α-germanium monoselenide, -1.5% equibiaxial strain in (001) / vdW-DF-cx (remark: without LO-TO splitting) / highest Γ-point phonon frequency 226 cm^-1; vs lab value: unstrained GeSe (gamma, hexagonal layered, P63mc): highest zone-centre phonon 269 cm⁻¹ (Raman spectroscopy)
RhSn2 (Fm-3m) / DFT-r2SCAN / atomic volume 21 A^3/atom; vs lab value: RhSn2 (I4/mcm): volume 19.37 Å³/atom (diffraction)
I2Sr2Te (P-3m1), +2% equibiaxial strain in (0001) / rVV10 / lowest optical phonon frequency at Γ (imaginary shown as negative) 45.43 cm^-1
B4 zinc(II) oxide, +0.8% equibiaxial strain in (10-10) / DFT-PBEsol / atomic volume 12 A^3/atom; vs lab value: unstrained ZnO (P63mc): volume 11.90 Å³/atom (293 K, diffraction)
SnSO (P21212), on the lattice of PbSO / r2SCAN+rVV10 / mean NN distance 2.065 Å / average Sn-site bond length (first coordination sphere) 2.153 Å
lithium iodide (P-3m1), +1% [1-100] uniaxial strain, lateral dimensions fixed / rev-vdW-DF2 (remark: without LO-TO splitting) / highest Γ-point phonon frequency 291 cm^-1; vs lab value: LiI (Fm-3m): highest zone-centre phonon 144 cm⁻¹ (film, far-infrared transmission)
AgCuZr2 (P4mm) / DFT-PBEsol / density of states N(E) averaged over approximately E_F ± 0.2 eV 0.573 states/eV per atom / mean Fermi velocity ⟨v_F⟩ 4.880 10⁵ m/s / Hill-averaged shear modulus G_H 52.01 GPa / Hill-averaged Young's modulus 137.0 GPa / elastic modulus C11 169.9 GPa / elastic modulus C12 93.67 GPa
C6NbTa4Ti (P3m1) / PET-MAD-S 1.6 (machine-learned potential) (remark: without LO-TO splitting) / highest Γ-point phonon frequency 643 cm^-1